First-principles data

When a neutral yttrium-on-lanthanum antisite defect (Y_{La}) in LaYAl2O6 (R32) (40-atom cell, μi = μi(pure element)) is calculated with revTPSS (remark: doubtful: it includes the strain energy of another functional's geometry), the formation energy E_f is -0.07 eV. We ran GGA-PBEsol on the (010) surface of Ni2AlAs (Pmc21) (5.6 Å film) and found that its mean nearest-neighbour (NN) spacing is 2.315 angstrom, its distance between the top and bottom atomic planes of the slab is 4.649 angstrom and its shortest interatomic distance is 2.236 angstrom. When a Ta3CN2(010) slab (Amm2) (thickness t = 4.6 Å) is calculated with LDA (remark: doubtful: it includes the strain energy of another functional's geometry), the surface formation energy is 3.75 J/m². When the (11-20) surface of wurtzite MgO (P63mc) (8.3 Å film) is calculated with vdW-DF-C09, the computed direct band gap is 3.107 eV. Measurements on bulk MgO (Fm-3m) find a band gap of 7.8 eV. We ran MACE-MPA-0 (machine-learned potential) on β-Sn (I41/amd) and found that its cell volume per atom is 28.4 Å³ per atom. Experiment gives it a volume of 27.05 Å³/atom (diffraction). When a 2D slab of WTeS (C2/m) (2-layer slab) is calculated with HSE06@PBE, the computed energy band gap is 1.38 eV. When a pyrite-type CdS2(001) slab (thickness t = 12.6 Å) is calculated with GGA-PBEsol, the IP is 4.99 eV. When Na2LiSc3N3Cl3 (Cm) is calculated with HSE, the computed energy band gap is 4.74 eV. When fluorine incorporated on the oxygen sublattice (F_{O}) (site 2 of 2) in GeSiO4 (C2221) (1 out of 16) is calculated with SCAN, the total magnetization of the cell is 1 μB and the largest atomic spin magnetic moment is 0.377 μB. When AgAu (P4/mmm) is calculated with r²SCAN+rVV10, the average DOS within approximately ±0.4 eV of the Fermi level is 0.252 states/eV per atom, the GH is 32.66 GPa, the VRH Young's modulus is 90.93 GPa and the enthalpy of mixing ΔH_mix with respect to pure Fm-3m silver and Fm-3m gold is -77.43 meV per atom. We ran rSCAN on a Si2GeN4(010) slab (P21/m) (thickness t = 7.5 Å) and found that its IP is 6.12 eV. We ran PBEsol+D3 on a neutral vacancy on the aluminum sublattice (V_{Al}) (site 3 of 4) in Al4SeS3 (P3m1) (32-atom supercell) and found that its computed widest DOS gap near the Fermi level EF is 0.798 eV and its computed gap between the highest occupied and lowest unoccupied levels is 0.000 eV. When the (010) surface plane of CoB (cobalt monoboride) (Pnma) (thickness t = 7.6 Å) is calculated with WC, the vacuum work function is 5.22 eV. We ran PET-OMAD-S+D3(BJ) (machine-learned potential) on CdZnCl4 (C2/m) and found that its min. optical phonon freq. at Γ (imag. as negative) is 58.21 cm-1. When CdZnTe2 (P3m1) is calculated with HSE06@PBE, the computed energy band gap is 1.35 eV. When a 2D slab of TiS2 (titanium disulfide) (P-3m1) (2-layer slab) is calculated with PBE+D3(BJ), the energy of cleavage is 0.56 J/m².